formula; space group; case; functional; remark; result; experiment
InGa₃AlN₅; R3m, rhombohedral; neutral N monovacancy (VN) (site 3 of 5), supercell size: 40 atoms; DFT-HSE06; doubtful; "calculated largest Eg near the Fermi energy 1.384 eV; net magnetic moment of the simulation cell (spin only) 1 μB"; -
rubidium hexatitanate; C2/m, monoclinic; neutral native O interstitial (Oᵢ), supercell size: 42 atoms; DFT (LDA); -; "calculated largest Eg near the Fermi energy 2.642 eV; calculated energy gap between occupied and unoccupied states 2.642 eV"; -
CdGa4O7; C2/c; neutral Ga vacancy (site 2 of 2), 24-atom cell; DD-r²SCANH; -; "calculated largest Eg near the Fermi energy 4.502 eV; calculated energy gap between occupied and unoccupied states 4.502 eV; net magnetic moment of the simulation cell (spin only) 3 μB; largest local spin magnetic moment μ_spin 0.777 μB"; -
Rb₂AuCl; R3̄m, rhombohedral; Br substitutional on Cl (BrCl), sublattice concentration 1/7; DFT (LDA); -; "calculated largest Eg near the Fermi energy 2.595 eV; calculated energy gap between occupied and unoccupied states 2.595 eV"; -
CsAlTe3; P21/c; neutral Te interstitial, 40-atom cell; DFT-PBEsol; -; "calculated largest Eg near the Fermi energy 1.210 eV; calculated energy gap between occupied and unoccupied states 1.210 eV"; -
Cd₄Zn₃SeS₆; C2, monoclinic; distant dopant pair; DFT-HSE06; -; "calculated largest Eg near the Fermi energy 2.233 eV; calculated energy gap between occupied and unoccupied states 2.233 eV; pair association energy (negative favors association) -0.013 eV"; -
ZrBr₂I₂; P1̄, triclinic; neutral Br monovacancy (VBr), supercell size: 30 atoms; r²SCAN+rVV10; -; "calculated largest Eg near the Fermi energy 1.299 eV; calculated energy gap between occupied and unoccupied states 0.881 eV"; -
alpha-Cu3V2O8; P-1; Mn substituting for Cu (4-fold site), 1 in 6; GAM; doubtful: the moment doesn't fit the electron count, so bands are partly filled on this k-mesh; "calculated largest Eg near the Fermi energy 0.575 eV; calculated energy gap between occupied and unoccupied states 0.000 eV"; undoped Cu3V2O8 (P-1): band gap = 2.18 eV (powder, diffuse reflectance)